DFT results

montroydite (mercuric oxide) by rVV10 -> cell parameter along the b axis 5.583 Å, unit-cell parameter c 3.614 Å, crystallographic density Dx 10.54 g/cc [experiment: a = 6.612, b = 5.52, c = 3.521 Å (on the paper's own axes), density = 11.14 g/cm³ (montroydite, orthorhombic)]
AgCd₃Pt₆ (Pm) by PBEsol -> crystallographic density Dx 16.73 g/cc, mean nearest-neighbour (NN) spacing 2.809 Å, length of lattice vector a 4.909 Å, cell parameter along the b axis 2.840 Å, unit-cell parameter c 11.61 Å, β (conventional cell) 97.94 °
Pt₂Rh₃Ca₂B₄ (Fmmm) by rev-vdW-DF2 -> mean atomic volume 14.0 Å3/atom
ordered Mg₀.₂₅Hg₀.₇₅Se₀.₂₅Te₀.₇₅ (R3m) by LDA (remark: without LO-TO splitting) -> ω_max(Γ) 268 cm⁻¹